DFT results

We ran DD-RSH-CAM on PdN2F14 (space group I4/m) (+3% biaxial strain in the (001) plane) and found that its calculated band gap is 9.65 eV. When TlCu3Se2 (space group C2/m) (+1.5% biaxial strain in the (001) plane) is calculated with r2SCAN50, the calculated smallest direct gap is 3.526 eV, the strain energy per atom is 1.438 meV/atom and the avg. in-plane stress (+ = tension) is 0.666 GPa. When RbLiIrF6 (space group P312) is calculated with r²SCAN, the atomic volume is 16.5 A^3/atom. When HfZrSn2O8 (space group Pm) is calculated with MS2 (remark: doubtful: it includes the strain energy of another functional's geometry), the formation energy from the elements is -2.72 eV per atom. We ran HSE06 on CaPbMo2O8 (space group I-4) and found that its calculated band gap is 4.11 eV. As measured, Pt2Si (I4/mmm) has a volume of 15.49 Å³/atom (diffraction). We ran AM05 on diplatinum silicide (space group P6_3/mmc) and found that its atomic volume is 14.4 A^3/atom. When Al4N2AsSb (space group P3m1) (at 15 GPa) is calculated with PBEsol, the unit-cell edge length a is 3.024 Å, the lattice parameter c is 14.14 Å, the crystallographic density D_x is 4.934 g cm⁻³, the mean nearest-neighbor separation is 2.102 Å, the minimum first-shell coordination distance d_min of N is 1.832 Å and the d_max from N to its first coordination shell is 1.895 Å. We ran r²SCAN on HgZn4S3Se2 (space group Imm2) and found that its effective mass of electrons is 0.14 m0. We ran r2SCAN+D3(BJ) on WVS4 (space group Cmm2) and found that its electronic density of states near the Fermi level (within about 0.2 eV) is 0.427 states/eV per atom. When PbZn3S2Se2 (space group Cmm2) is calculated with MACE-MPA-0 (machine-learned potential), the formation energy from the elements is -0.58 eV per atom. When Pd6Au5Ag (space group P2/m) is calculated with r²SCAN, the G_H is 43.28 GPa, the Hill-averaged Young's modulus is 119.4 GPa, the Poisson's ratio (Hill) is 0.379, the longitudinal sound speed in the polycrystalline material is 3.866 km s⁻¹, the polycrystalline transverse sound velocity is 1.707 km s⁻¹ and the θ_D from elastic constants is 227.1 K. When Ga2Al3AsSb4 (space group Cm) is calculated with r²SCAN, the formation energy from the elements is -0.29 eV per atom. When Sc4CSeS2 (space group P-1) (-1.2% biaxial strain in the (001) plane) is calculated with r²SCAN, the atomic volume is 16.9 A^3/atom. When Al3Se2S (space group C2/c) is calculated with r²SCAN, the atomic volume is 19.1 A^3/atom. We ran PBEsol on Mo4CuGeC2 (space group P-6m2) and found that its wavenumber of the lowest-lying optical phonon at the Brillouin zone centre (negative if imaginary) is 74.16 cm-1. We ran revTPSS on Ba2Al3FeO8 (space group P3) (remark: doubtful: it includes the strain energy of another functional's geometry) and found that its formation energy from the elements is -2.72 eV per atom.